Calculated properties

V5Se8 [C2/m]
functional: r2SCAN+rVV10
cell volume per atom: 19.9 Å³/atom

Ca2Ni3P4 [P-4m2]
functional: r2SCAN
cell volume per atom: 15.3 Å³/atom

Nd2Mn3Cu9As7 [P-6], (10-11) surface
functional: r2SCAN
surface energy: 0.99 J m-2

Na3BiO3 [I-43m]
functional: r2SCAN
net magnetization: 0.00 μ_B/atom

AuScS2 [R-3m]
functional: r2SCAN
mass density: 5.59 g/cm3
E_hull (compound itself excluded from the hull): 24 meV/atom
E_coh: 4.73 eV/atom

AlTiN2 [P4/mmm]
functional: PBEsol+DMFT at 600 K, paramagnetic
mass enhancement m*/m from DFT+DMFT: 1.26
linear specific-heat coefficient γ (DMFT, per f.u.): 3.1 mJ/(mol K²)
DMFT local moment μ_loc (instantaneous): 1.43 Bohr magnetons
local magnetic moment at long times in dynamical mean-field theory: 0.12 Bohr magnetons
paramagnetic DMFT band gap: 0.0 eV

half-Heusler LiZnAs, (111) surface
functional: r2SCAN
remark: may be polar
surface energy: 0.64 J m-2

ordered Hf0.5Ti1.5As [I4mm]
functional: r2SCAN
incompressibility: 148 GPa

K12Au5Bi [Immm]
functional: HSE06
calculated Eg: 0.00 eV

Nb4FeP [I422], (101) surface
functional: r2SCAN
surface energy: 2.49 J m-2

Y3Ru2Cd [P4/mmm]
functional: r2SCAN
net magnetization: 0.00 μ_B/atom

ordered InAs0.25P0.75 [Amm2]
functional: HSE06
calculated Eg: 1.11 eV

Mn2FeTaO6 [R3], (0001) surface
functional: r2SCAN+U
surface energy: 0.88 J m-2

SrCd2P2 [P-3m1]
functional: HSE06
calculated Eg (direct): 1.48 eV
calculated band gap in the presence of spin-orbit coupling: 1.46 eV
observed: band gap = 1.29 eV (a direct gap, at 298 K, by photoluminescence, on a powder)

RbSrCl3 [Pm-3m]
functional: r2SCAN
formation enthalpy: -2.55 eV/atom

Hf2Zn3 [Cmcm], (170) surface
functional: r2SCAN
electron work function: 4.23 eV